{"compound": "Al2Be3O18Si6 beryl", "method": "r²SCANh", "formation enthalpy [eV atom⁻¹]": -3.11, "experimental value": "formation enthalpy = -9007 kJ/mol (beryl, 298 K)"}
{"compound": "zircon-type O4PYb", "method": "r²SCANh", "remark": "in its own antiferromagnetic order", "net spin moment [μ_B/atom]": 0.00}
{"compound": "rhombohedral Sb2Te3", "space_group": "R-3m", "method": "rev-vdW-DF2", "formation enthalpy [eV atom⁻¹]": -0.12, "experimental value": "formation enthalpy = -56.5 kJ/mol (rhombohedral, 298 K)"}
{"compound": "full-Heusler Co2FeGa", "method": "HSE06+D3", "volume per atom [Å³ per atom]": 11.3, "experimental value": "volume = 11.80 Å³/atom (diffraction)"}
{"compound": "Ga5Gd3O12", "space_group": "Ia-3d, No. 230", "method": "AM05", "a [Å]": 12.372, "experimental value": "a = 12.383 Å (garnet, single crystal, Czochralski-grown, slightly contaminated during growth)"}
{"compound": "hexagonal close-packed Lu", "method": "DFT (r2SCAN)", "second-order elastic constant C33 [GPa]": 103, "second-order elastic constant C44 [GPa]": 36.3, "second-order elastic constant C66 [GPa]": 33.0, "experimental value": "C33 = 80.9 GPa (single crystal), C44 = 27.74 GPa (hcp, single crystal, 147.4 K), C66 = 28.5 GPa (hcp, single crystal, 147.4 K)"}
{"compound": "Sr", "space_group": "Fm-3m", "method": "DFT (LDA)", "volume per atom [Å³ per atom]": 48.6, "experimental value": "volume = 56.32 Å³/atom (diffraction)"}
{"compound": "CeSn3", "space_group": "Pm-3m, No. 221", "method": "revPBE", "remark": "in its own antiferromagnetic order", "net spin moment [μ_B/atom]": 0.00}
{"compound": "Al5Co2", "space_group": "P63/mmc, No. 194", "method": "hybrid DFT (HSE06)", "Co spin moment [Bohr magnetons]": 0.00}
{"compound": "B2 ScCu", "space_group": "Pm-3m", "method": "hybrid DFT (HSE06)", "formation enthalpy [eV atom⁻¹]": -0.25}
{"compound": "AsNaSe2", "space_group": "Pbca, No. 61", "system": "on the r2SCAN+rVV10 structure", "method": "LAK", "calculated electronic band gap [eV]": 1.33, "experimental value": "AsNaSe2 (Pc): band gap = 1.75 eV (powder, optical absorption edge)"}
{"compound": "cubic Laves phase Al2Lu", "method": "rVV10", "a [Å]": 7.729, "experimental value": "a = 7.744 Å (powder XRD)"}
{"compound": "Bi4Pb7Se13", "space_group": "C2/m, No. 12", "method": "hybrid DFT (HSE06)", "formation enthalpy [eV atom⁻¹]": -0.52}
{"compound": "tetragonal SeTl", "method": "revPBE+D3", "formation enthalpy [eV atom⁻¹]": -0.27, "experimental value": "formation enthalpy = -14.65 kcal/mol (298 K)"}
{"compound": "chalcopyrite AgFeSe2", "method": "r²SCAN+rVV10", "Fe spin moment [Bohr magnetons]": 3.43}
{"compound": "antifluorite Be2C", "method": "DFT (PBE)", "a [Å]": 4.334, "experimental value": "a = 4.342 Å (fluorite type)"}
{"compound": "Ba2EuSbO6", "space_group": "Fm-3m", "method": "PBE0", "calculated electronic band gap [eV]": 4.53}
{"compound": "cubic spinel CdIn2O4", "method": "HSE06+D3", "formation enthalpy [eV atom⁻¹]": -1.55}
{"compound": "α-Li3N", "method": "revPBE", "formation enthalpy [eV atom⁻¹]": -0.29, "experimental value": "formation enthalpy = -165 kJ/mol (298 K, Kubaschewski thermochemical tables)"}
{"compound": "Sr2Si5N8", "space_group": "Pmn21", "method": "B3LYP", "formation enthalpy [eV atom⁻¹]": -1.24}
{"compound": "Na2O12Se4Zn3", "space_group": "C2/c, No. 15", "method": "vdW-DF2", "formation enthalpy [eV atom⁻¹]": -1.33}
{"compound": "Bi2Cl3Cs3I6", "space_group": "P-3m1, No. 164", "method": "revPBE+D3", "a [Å]": 8.302, "unit-cell parameter c [Å]": 10.026, "experimental value": "a = 8.244, c = 10.034 Å (trigonal layered <111> halide perovskite, 300 K, synchrotron powder XRD refinement)"}
{"compound": "EuF2", "space_group": "Fm-3m", "method": "vdW-DF3-opt2", "a [Å]": 5.799, "experimental value": "a = 5.808 Å (fluorite type (C1))"}
{"compound": "Cd4As2I3", "space_group": "Pa-3", "method": "vdW-DF-cx", "volume per atom [Å³ per atom]": 30.3, "experimental value": "volume = 30.46 Å³/atom (diffraction)"}
{"compound": "CrSb2", "space_group": "Pnnm, No. 58", "method": "AM05", "a [Å]": 5.966, "lattice parameter b [Å]": 6.789, "unit-cell parameter c [Å]": 3.229, "experimental value": "a = 6.025, b = 6.871 Å (marcasite, X-ray diffraction, on the paper's own axes)"}
{"compound": "RbSb", "space_group": "P212121, No. 19", "method": "optB88-vdW", "formation enthalpy [eV atom⁻¹]": -0.51, "experimental value": "formation enthalpy = -100 kJ/mol, or -0.5182 eV/atom (298.15 K, National Bureau of Standards selected value)"}
{"compound": "B3 BeTe", "method": "LAK", "formation enthalpy [eV atom⁻¹]": -0.38}
{"compound": "tetragonal BaMoO4", "method": "BLYP", "a [Å]": 5.729, "unit-cell parameter c [Å]": 13.123, "experimental value": "a = 5.57, c = 12.79 Å (H0_4 type)"}
{"compound": "inverse spinel CoGa2O4", "space_group": "Imma, No. 74", "method": "DFT (PBEsol)", "remark": "in its own antiferromagnetic order", "net spin moment [μ_B/atom]": 0.00}
{"compound": "B6Sr", "space_group": "Pm-3m, No. 221", "method": "hybrid DFT (HSE06)", "calculated minimum direct band gap [eV]": 0.45, "experimental value": "band gap = 1.0 eV (cubic hexaboride (CaB6 type), 20 K, ARPES)"}
{"compound": "c-AsB", "method": "BLYP", "bulk elastic modulus [GPa]": 117, "experimental value": "bulk modulus = 148 GPa (zinc blende)"}
{"compound": "Si2Zr", "space_group": "Cmcm, No. 63", "method": "vdW-DF-cx", "volume per atom [Å³ per atom]": 16.5, "experimental value": "volume = 16.71 Å³/atom (diffraction)"}